Simulation summary

Crystal  Symmetry  Case  Functional  Remark  Result  observed
nickel disulfide  Pnnm  with the lattice vectors of NiSe2  PBEsol  without LO-TO splitting  ω_max(Γ) 339 cm-1  unstrained NiS2 (Pa-3): highest zone-centre phonon = 490 cm⁻¹ (Raman)
CaAlYZn  P4mm  -  SOGGA  -  formation energy -0.3 eV per atom  -
CsAg2RhF6  R-3  uniaxially strained by -0.8% along [11-20]  PET-OMat-S (machine-learned potential)  -  V/N 18 Å3/atom  -
V2PtC  R3m  -  MS2  -  density of states N(E) averaged over approximately EF ± 0.2 eV 0.702 states/eV per atom; Fermi velocity averaged over the Fermi surface 2.996 10⁵ m/s  -